Simulation summary

According to PET-OMAD-S (machine-learned potential), B2 ScRh [Pm-3m] has a shear modulus (Hill average) of 50.32 GPa, a Young's modulus (Hill average) of 134.8 GPa, an elastic constant C11 of 193.7 GPa, an elastic constant C12 of 112.1 GPa, an elastic constant C44 of 57.92 GPa and a Poisson's ratio (Hill average) of 0.339.
At the MACE-MPA-0 (machine-learned potential) level, Ti2PdNi3Al2 [P-4m2] shows a shear modulus (Hill average) of 42.17 GPa, a Young's modulus (Hill average) of 115.7 GPa, an elastic constant C11 of 230.2 GPa, an elastic constant C12 of 80.01 GPa, an elastic constant C13 of 144.1 GPa and an elastic constant C33 of 159.2 GPa.
At the MACE-MPA-0 (machine-learned potential) level, Sr2ZnPAs [P21/m] shows a shear modulus (Hill average) of 14.05 GPa, a Young's modulus (Hill average) of 37.16 GPa, a Poisson's ratio (Hill average) of 0.322, a longitudinal speed of sound in a polycrystal of 3.635 km/s, a transverse speed of sound in a polycrystal of 1.861 km/s and an elastic Debye temperature of 203.5 K.
At the PET-MAD-S 1.6 (machine-learned potential) level, Pd7Cd [Fm-3m] shows a shear modulus (Hill average) of 44.27 GPa, a Young's modulus (Hill average) of 121.5 GPa, an elastic constant C11 of 191.9 GPa, an elastic constant C12 of 142.6 GPa, an elastic constant C44 of 65.46 GPa and a Poisson's ratio (Hill average) of 0.373.
At the PET-OMAD-S (machine-learned potential) level, nickel monoaluminide (NiAl) [C2/m] shows a shear modulus (Hill average) of 70.47 GPa, a Young's modulus (Hill average) of 183.2 GPa, an energy relative to the CsCl type structure of 67.04 meV/atom, a Poisson's ratio (Hill average) of 0.300, a longitudinal speed of sound in a polycrystal of 6.441 km/s and a transverse speed of sound in a polycrystal of 3.442 km/s. Experiment gives NiAl (Pm-3m) a shear modulus of 71.5 GPa (polycrystal, 295 K) and a Young's modulus of 184 GPa (single crystal, aggregate average of measured single-crystal constants). Experiment gives NiAl (Pm-3m) a Poisson's ratio of 0.318 (ultrasonic pulse-echo).
At the PET-OMat-S (machine-learned potential) level, MgCu4Al [F-43m] shows a shear modulus (Hill average) of 47.77 GPa, a Young's modulus (Hill average) of 125.2 GPa, an elastic constant C11 of 156.5 GPa, an elastic constant C12 of 87.12 GPa, an elastic constant C44 of 59.19 GPa and a Poisson's ratio (Hill average) of 0.311.
According to DFT (PBEsol), In3Ga2As2Sb3 [R3m] has a shear modulus (Hill average) of 25.47 GPa, a Young's modulus (Hill average) of 65.41 GPa, an elastic constant C11 of 87.99 GPa, an elastic constant C12 of 34.05 GPa, an elastic constant C13 of 28.47 GPa and an elastic constant C33 of 96.90 GPa.
At the SOGGA11 level, Rb2NaAuO [P4/mmm] shows a shear modulus (Hill average) of 6.63 GPa, a Young's modulus (Hill average) of 16.09 GPa, an elastic constant C11 of 12.93 GPa, an elastic constant C12 of 5.35 GPa and an elastic constant C13 of 5.66 GPa.
At the DFT (PBEsol) level, In2AlGa3As4P2 [Cm] shows a shear modulus (Hill average) of 37.15 GPa, a Young's modulus (Hill average) of 94.22 GPa, a highest zone-centre vibration of the computed cell of 375.2 cm⁻¹, an energy of mixing from InAl2As2P and InGa2As2P in the P3m1 structure of -2.556 meV/atom, a Poisson's ratio (Hill average) of 0.268 and a Vickers hardness (empirical estimate) of 5.610 GPa.
According to PET-OMat-S (machine-learned potential), Hf2TaMoC4 [I4/mmm] has a shear modulus (Hill average) of 191.5 GPa, a Young's modulus (Hill average) of 465.9 GPa, an elastic constant C11 of 571.2 GPa, an elastic constant C12 of 132.9 GPa, an elastic constant C13 of 119.8 GPa and an elastic constant C33 of 575.7 GPa.
According to HSE06 hybrid DFT, InBiTe2 [C2/m] has a shear modulus (Hill average) of 9.32 GPa, a Young's modulus (Hill average) of 25.23 GPa, a highest zone-centre vibration of the computed cell of 163.7 cm⁻¹, a Poisson's ratio (Hill average) of 0.354, a longitudinal speed of sound in a polycrystal of 2.551 km/s and a transverse speed of sound in a polycrystal of 1.211 km/s.
According to DFT (PBEsol), In2Ga3AsP4 [R3m] has a shear modulus (Hill average) of 39.95 GPa, a Young's modulus (Hill average) of 101.2 GPa, an elastic constant C11 of 129.3 GPa, an elastic constant C12 of 43.46 GPa and an elastic constant C13 of 38.55 GPa.
According to PET-MAD-S 1.6 (machine-learned potential), CaMgGe [P4/nmm] has a shear modulus (Hill average) of 37.36 GPa, a Young's modulus (Hill average) of 88.96 GPa, an elastic constant C11 of 102.5 GPa, an elastic constant C12 of 13.40 GPa, an elastic constant C13 of 28.53 GPa and an elastic constant C33 of 85.48 GPa.
At the PET-OMat-S+D3(BJ) (machine-learned potential) level, Hg2Cd2Se2TeS [P1] shows a shear modulus (Hill average) of 12.50 GPa, a Young's modulus (Hill average) of 34.39 GPa, a Poisson's ratio (Hill average) of 0.376, a longitudinal speed of sound in a polycrystal of 3.075 km/s, a transverse speed of sound in a polycrystal of 1.373 km/s and an elastic Debye temperature of 149.2 K.
At the MACE-MPA-0+D3(BJ) (machine-learned potential) level, HfPt2O6 [P-31m] shows a shear modulus (Hill average) of 74.12 GPa, a Young's modulus (Hill average) of 197.9 GPa, an elastic constant C11 of 339.1 GPa, an elastic constant C12 of 189.5 GPa, an elastic constant C13 of 166.0 GPa and an elastic constant C33 of 193.4 GPa.
According to MACE-MPA-0 (machine-learned potential), Sc4GeSe2S [P2/m] has a shear modulus (Hill average) of 52.24 GPa, a Young's modulus (Hill average) of 126.0 GPa, a Poisson's ratio (Hill average) of 0.206, a longitudinal speed of sound in a polycrystal of 5.535 km/s, a transverse speed of sound in a polycrystal of 3.367 km/s and an elastic Debye temperature of 408.5 K.